DFT results

| formula | symmetry | case | method | remark | result | experimental value |
|---|---|---|---|---|---|---|
| TaNb₂Sb | Ama2 | - | WC | doubtful: it includes the strain energy of another functional's geometry | energy of formation -0.26 eV per atom | - |
| VNiF | R3m | (112̄0) face, 6.6 Å film | PBE | - | mean distance to the nearest neighbour 2.130 Å; distance between the film's outermost nuclei 5.812 Å; shortest distance between two atoms 1.992 Å | - |
| ordered Hf₀.₂₅Ti₀.₇₅O₂ | C2/m | - | PBEsol | - | energy of formation -3.24 eV per atom | - |
| WMoS₃Te | P3m1 | I substituting for Te (ITe), 1 in 4 | PBE+D3(BJ) | - | lattice constant a 3.225 Å; lattice constant c 12.54 Å; mean distance from the doped site to its 3 nearest neighbours 2.757 Å; change in volume per atom -0.169 % | - |
| Bi₄P₄Te₃S₃ | P2/m | - | AM05 | - | density of states within about 0.4 eV of the Fermi level 0.404 states/eV per atom | - |
| SnGeSe₂S₂ | - | two-dimensional structure | LAK | doubtful: it includes the strain energy of another functional's geometry | energy of mixing from SnGeSe4 and SnGeS4 as such sheets -5.229 meV/atom | - |
| Ga₂AlP₃ | P6₃mc | - | PBE | - | theoretical widest gap near the Fermi level 1.427 eV; theoretical gap between filled and empty levels 1.427 eV | - |
| Mo₃S₄Te₂ | Cm | two-dimensional structure, 1 layer | MACE-MPA-0+D3(BJ) (machine-learned potential) | - | cleavage energy 0.52 J/m² | - |
| Sb2Te3 | R-3m | sheet, 2 layers | HSE06 | - | theoretical smallest direct gap 0.618 eV | - |
| ZnSiO₃ (zinc metasilicate) | Cm | neutral Si vacancy defect (VSi) (5-fold site), 30-atom cell | r2SCAN | - | net spin moment of the cell 4 μB; largest spin moment on one atom 0.533 μB | - |
| Hf2ZrTiN4Br4 | Fmm2 | - | r²SCAN+D3(BJ) | - | theoretical smallest direct gap 1.763 eV | - |
| TiMo | Cmmm | (100) face, 9.4 Å film | r2SCAN | - | work function 3.66 eV | - |
| zinc-blende Sn₀.₅Ge₀.₅ | - | Bi substituting for Sn (BiSn), 1 in 16 | PBE | - | density of states within about 0.4 eV of the Fermi level 0.134 states/eV per atom | - |
| ordered Ga₀.₈Al₀.₂As | I4̄ | - | PBEsol | - | lattice constant a 8.995 Å; lattice constant c 5.689 Å | - |
| B1 zirconium mononitride | - | (110) face, 9.8 Å film | LDA+SOC | - | density of states within about 0.2 eV of the Fermi level 0.370 states/eV per atom | - |
| 4H-tin(IV) sulfide | - | - | SevenNet-0+D3(BJ) (machine-learned potential) | - | volume 22.7 Å³ per atom | - |
| ordered In₀.₅Ga₀.₅N | Pmc2₁ | - | PET-OMat-S+D3(BJ) (machine-learned potential) | - | volume 13.5 Å³ per atom | - |
| NiCdSn₂ | - | (101̄0)-oriented film, about 7 Å thick (on the ordered crystal's own axes) | LDA | - | work function 4.38 eV | - |
| GaAlAsSb | P3m1 | Cd substituting for Al (CdAl), 1 in 9 | LDA | doubtful | net spin moment of the cell 0.000 μB; largest spin moment on one atom 0.000 μB | - |
| VOCl | Pmmn | under +1.5% of biaxial strain in the (001) plane | B3LYP+D3(BJ)-ATM | - | theoretical widest gap near the Fermi level 2.619 eV; theoretical gap between filled and empty levels 2.619 eV; largest spin moment on one atom 1.544 μB | unstrained VOCl (Pmmn): band gap = 2.1 eV, ordered moment = 1.3 μB (for V, 2 K, neutron powder diffraction) |
| MgAl | R3̄m | (101̄0) face, 3.5 Å film | PBEsol | - | mean distance to the nearest neighbour 2.849 Å; distance between the film's outermost nuclei 2.634 Å; shortest distance between two atoms 2.823 Å | - |
| PdNiSi2 | Pmn21 | - | PBEsol | - | volume 13.3 Å³ per atom | - |
| InGa2Al2As5 | Cm | neutral Al vacancy (site 1 of 2), 30-atom cell | PBEsol+D3(BJ) | doubtful: the moment doesn't fit the electron count, so bands are partly filled on this k-mesh | net spin moment of the cell 0.608 μB; largest spin moment on one atom 0.155 μB | - |
| TiMoS₂Se₂ | P6̄m2 | N substituting for S (NS), 1 in 8 | PBE+D3(BJ) | - | density of states within about 0.4 eV of the Fermi level 0.246 states/eV per atom | - |